| Compound | Method | Volume per atom [A^3/atom] | lab value |
|---|---|---|---|
| scheelite CaWO4 | HSE | 13.2 | volume 13.04 Å³/atom (298 K, diffraction) |